DFT results

Task: estimate the GLLB-SC result for TlF in Pbcm, #57.
Answer: calculated smallest direct gap 5.081 eV

Q: What does hybrid DFT (HSE06) give for a PbMgSe2(100) slab in C2/m, #12 (4.0 Å thick film)?
A: The calculated smallest direct gap is 3.011 eV.

Measurements on KTaO3 (Pm-3m) find a smallest direct gap of 4.15 eV (295 K, spectroscopic ellipsometry).
Q: What does DFT (r2SCAN) give for KTaO3 in C2/c?
A: The calculated smallest direct gap is 3.904 eV.

Task: estimate the DFT (r2SCAN) result for the (101) surface of Ca3Ga2O6 in I4/mmm (7.4 Å film).
Answer: calculated smallest direct gap 2.712 eV

Q: What does DFT-PBEsol give for a chalcopyrite SnZnN2(110) slab (8.4 Å thick film)?
A: The calculated smallest direct gap is 0.513 eV.

Task: estimate the HSEsol result for the (110) surface of InGaSSe in Pmn21 (11.8 Å film) (remark: doubtful: the cells may differ in a second way, such as a distortion that only some of them made, so their differences needn't come from the stated change).
Answer: calculated smallest direct gap 2.440 eV

Task: estimate the hybrid DFT (HSE06) result for CdLiRbS2 in C2/m, #12.
Answer: calculated smallest direct gap 2.915 eV

Q: What does hybrid DFT (HSE06) give for a Tl5F3Br2(010) slab in C2/m, #12 (8.6 Å thick film)?
A: The calculated smallest direct gap is 3.739 eV.

Task: estimate the HSEsol result for the (11-20) surface of MgSnO3 in R3c (10.5 Å film).
Answer: calculated smallest direct gap 2.714 eV

Task: estimate the hybrid DFT (HSE06) result for the (11-20) surface of GaAl3P2As2 in P3m1 (9.8 Å film).
Answer: calculated smallest direct gap 2.329 eV

Task: estimate the HSE06+D3 result for HBiSe2O6 in Cc.
Answer: calculated smallest direct gap 5.136 eV

Q: What does HISS give for the (010) surface of Ba2ZnSn in P21/m (7.2 Å film) (remark: doubtful: the gap is so narrow that the bands may be crossed or inverted)?
A: The calculated smallest direct gap is 0.153 eV.